Computed values

Q: What does optB88-vdW give for CsLiO [#194]?
A: The calculated bandgap is 1.93 eV.

Q: What does GLLB-SC give for Sn<sub>2</sub>GeSTe<sub>2</sub> [#156]?
A: The calculated bandgap is 0.33 eV.

Task: estimate the DFT (PBE) result for In2GaAlO6 [P-6m2] (+1.5% uniaxial strain along [0001]).
Answer: calculated bandgap 1.84 eV

Q: What does HSE06@PBE give for WMoSe<sub>4</sub> [#187] (-2% biaxial strain in the (0001) plane)?
A: The calculated bandgap is 1.39 eV.
In the lab, Mo0.5W0.5Se2 (monolayer, P63/mmc) shows an optical gap of 1.65 eV (monolayer, 12 K, photoluminescence).

Q: What does DFT (PBE) give for InGa<sub>2</sub>N<sub>3</sub> [#119]?
A: The calculated bandgap is 0.75 eV.

Task: estimate the DFT (PBE) result for LaBi<sub>2</sub>FeO<sub>6</sub> [#146] (remark: doubtful).
Answer: calculated bandgap 1.15 eV

Task: estimate the DFT (r2SCAN) result for Sn<sub>2</sub>LaNbO<sub>6</sub> [#225].
Answer: calculated bandgap 1.53 eV

Task: estimate the HSE06@PBE result for Zn<sub>2</sub>SSe [#160].
Answer: calculated bandgap 2.58 eV

Q: What does DFT (PBEsol) give for SnCdSeTe [R3m] (on the lattice of SnZnSeTe)?
A: The calculated bandgap is 0.00 eV.

Q: What does hybrid DFT (HSE06) give for YIn<sub>2</sub>GaO<sub>6</sub> [#146] (-2% uniaxial strain along [1-100])?
A: The calculated bandgap is 3.53 eV.

Task: estimate the DFT (r2SCAN) result for Nb<sub>3</sub>W<sub>3</sub>Co<sub>6</sub>Pt [#8].
Answer: calculated bandgap 0.00 eV

Task: estimate the mBJ result for orthorhombic tridymite (SiO2) [C2221] (+0.75% uniaxial strain along [100]).
Answer: calculated bandgap 8.73 eV
Experiment gives unstrained SiO2 (α-quartz, P3121) a band gap of 8.9 eV.

Q: What does GW (G₀W₀@PBE) give for HfSSe [#12] (+0.75% shear strain between [010] and [001])?
A: The calculated bandgap is 1.11 eV.

Q: What does GW (G₀W₀@PBE) give for Zr3TiO6Se2 [Pm]?
A: The calculated bandgap is 2.48 eV.

Q: What does r2SCANh give for ZnO [F-43m] (+5.4% shear strain between [001] and [110])?
A: The calculated bandgap is 1.97 eV.
In experiments on unstrained ZnO (zinc blende, F-43m), the band gap is 3.27 eV.

Q: What does DFT (PBE) give for Mg3Zn2S5 [Immm]?
A: The calculated bandgap is 1.35 eV.

Task: estimate the HSE06@PBE result for a two-dimensional crystal of CdI<sub>2</sub> (cadmium iodide).
Answer: calculated bandgap 3.36 eV

Task: estimate the HSE06@PBE result for W<sub>2</sub>Se<sub>3</sub>Te [#156] (P3m1 order with 6% unlike pairs).
Answer: calculated bandgap 1.25 eV

Task: estimate the r2SCANh result for ZnTe [P63mc] (-0.5% uniaxial strain along [0001]).
Answer: calculated bandgap 2.56 eV
As measured, unstrained ZnTe (phase not stated) has a band gap of 2.26 eV (300 K, direct; zincblende and wurtzite not distinguished).

Task: estimate the vdW-DF-cx result for W<sub>3</sub>MoSe<sub>8</sub> [#25].
Answer: calculated bandgap 0.78 eV

Q: What does HSE06@PBE give for GeSi<sub>5</sub>C<sub>6</sub> [#156] (at 2 GPa)?
A: The calculated bandgap is 2.68 eV.

Task: estimate the DFT (PBEsol) result for MgIn2O4 [I4/mmm].
Answer: calculated bandgap 0.00 eV

Task: estimate the B3PW91 result for cubic barium chloride [#225] (+1% uniaxial strain along [001]).
Answer: calculated bandgap 7.26 eV

Task: estimate the DFT (PBE) result for KInF<sub>4</sub> (potassium tetrafluoroindate) [#140] (remark: doubtful).
Answer: calculated bandgap 3.40 eV